We ran r²SCAN+rVV10 on KCaSiO₄H (space group P2₁) and found that its volume is 13 Å³/atom.
When Na₄KCl₅ (space group R3̄m) is calculated with r²SCAN+rVV10, the volume is 23 Å³/atom.
We ran r2SCAN on Ni₇Mg₂ (space group C2/m) and found that its volume is 12 Å³/atom.
When Mg2FeO2(BO3) (space group Pbam) is calculated with HSE06, the volume is 10 Å³/atom.
When Ni6Ge2B (space group P-62m) is calculated with r2SCAN, the volume is 11 Å³/atom.
We ran r²SCAN+U on Gd2NiO4 (space group I4/mmm) and found that its volume is 12 Å³/atom.
We ran r²SCAN+rVV10 on Ag2CdSiTe3Se (space group Cm) and found that its volume is 29 Å³/atom.
As measured, BaSbO2Cl (Cmcm) has a volume of 20.63 Å³/atom (diffraction). When BaSbO₂Cl (space group Cmcm) is calculated with r2SCAN, the volume is 21 Å³/atom.
When L21 AlHfPd₂ is calculated with r2SCAN, the volume is 16 Å³/atom.
When Bi₂PdCa (space group P4/nmm) is calculated with r²SCAN+rVV10, the volume is 26 Å³/atom.
We ran r2SCAN on Na2Mg3F8 (space group C2/m) and found that its volume is 12 Å³/atom.
We ran r2SCAN on Mg₂Cs₃F₇ (space group I4/mmm) and found that its volume is 17 Å³/atom.
When Ti₃Mn₂O₈ (space group P4₃32) is calculated with HSE06, the volume is 12 Å³/atom.
We ran r2SCAN on ZnTb₄Si₃ (space group Pmm2) and found that its volume is 22 Å³/atom.
When Ba2SrY2Cu2PtO10 (space group C2/m) is calculated with r2SCAN, the volume is 14 Å³/atom.
When Co₉Si₄B₂ (space group I4̄2m) is calculated with r2SCAN, the volume is 10 Å³/atom.
We ran r2SCAN on Y3Ni (space group Pnma) and found that its volume is 27 Å³/atom.
We ran r2SCAN on La₃As₂S (space group Immm) and found that its volume is 28 Å³/atom.
We ran r2SCAN on TaSc₄N₅ (space group Immm) and found that its volume is 11 Å³/atom.
We ran r²SCAN+rVV10 on Sn₂Na₂O₃ (space group I2₁3) and found that its volume is 16 Å³/atom.
In the lab, MnSeO4 (Pnma) shows a volume of 13.39 Å³/atom (diffraction). When MnSeO4 (space group Cmcm) is calculated with r²SCAN+U, the volume is 13 Å³/atom.
When Cs3AsS4 (space group I-43m) is calculated with r2SCAN, the volume is 37 Å³/atom.
Experiment gives Co2Si (Pnma) a volume of 10.89 Å³/atom (diffraction). We ran OFR2 on orthorhombic dicobalt silicide and found that its volume is 10 Å³/atom.
We ran r2SCAN on Ti₅B₆ (space group Cmmm) and found that its volume is 10 Å³/atom.
We ran PBEsol on ZrPbO₄ (space group I4₁/a) and found that its volume is 12 Å³/atom.
When SeI₃ (space group C2/m) is calculated with optB86b-vdW, the volume is 40 Å³/atom.
We ran r2SCAN on Ca3Pd7B2 (space group R-3m) and found that its volume is 17 Å³/atom.
We ran r2SCAN on Ni₄GeB (space group C2/c) and found that its volume is 10 Å³/atom.
When Al₂Zn₃Se₆ (space group R3) is calculated with r2SCAN, the volume is 24 Å³/atom.
We ran r2SCAN on Ni₇Fe₂ (space group P3̄1m) and found that its volume is 11 Å³/atom.
When Cr₂Cu₅O₁₀ (space group P1̄) is calculated with r2SCAN, the volume is 12 Å³/atom.
Measurements on ThSe (Fm-3m) find a volume of 25.35 Å³/atom (diffraction). We ran PBEsol on ThSe (space group Fm-3m) and found that its volume is 25 Å³/atom.